{"formula": "HgCs2S2O6", "sg": "R-3m", "xc": "revPBE", "remark": "doubtful: it relaxed to a cell whose proportions differ from the given one's by over 8%", "V/N [Å³/atom]": 21.4}
{"formula": "BaSnF4", "sg": "P4/nmm", "case": "-2.4% biaxial strain in the (001) plane", "xc": "PBE+D3(BJ)", "V/N [Å³/atom]": 17.2}
{"formula": "B1 PbSe", "xc": "PET-MAD-S 1.6 (machine-learned potential)", "V/N [Å³/atom]": 29.6, "experimental value": "volume = 28.67 Å³/atom (298 K, diffraction)"}
{"formula": "YAuCs2I6", "sg": "P4/mmm", "xc": "DFT-PBE", "V/N [Å³/atom]": 48.0}